Calculated properties

Q: What does DFT-PBEsol give for Ge5SSe2Te2 (R-3m)?
A: The volume is 22.6 Å³/atom.

Task: estimate the AM05 result for Hf2C (R-3m, #166).
Answer: volume 15.9 Å³/atom

Q: What does DFT-HSE06 give for VCu3 (Fm-3m, #225)?
A: The volume is 12.1 Å³/atom.

Task: estimate the PET-OMat-S (machine-learned potential) result for LuFCl2 (C2/c, #15).
Answer: volume 19.7 Å³/atom

Task: estimate the GAM result for V6WSn (Pm-3, #200).
Answer: volume 14.7 Å³/atom

Task: estimate the PBEsol0 result for Mg2As2O7 (C2/m) (at 15 GPa).
Answer: volume 10.4 Å³/atom
In the lab, Mg2As2O7 (C2/m) at ambient pressure shows a volume of 11.77 Å³/atom (diffraction).

Q: What does DFT-HSE06 give for KNa2P (Pmmn, #59)?
A: The volume is 28.1 Å³/atom.

Q: What does DFT-HSE06 give for InAs (P6_3/mmc, #194)?
A: The volume is 23.2 Å³/atom.
Experimentally, InAs (F-43m) has a volume of 27.79 Å³/atom (diffraction).

Task: estimate the DFT-r2SCAN result for LaCu2P2 (I4/mmm, #139).
Answer: volume 17.1 Å³/atom

Q: What does DFT-HSE06 give for Ag3AlIn2Te6 (C2, #5)?
A: The volume is 33.0 Å³/atom.

Task: estimate the DFT-PBEsol result for Ag2SiSe3 (Cmc2_1, #36).
Answer: volume 23.9 Å³/atom

Task: estimate the PET-OMat-S (machine-learned potential) result for B3AlN2As2 (Cm, #8).
Answer: volume 11.2 Å³/atom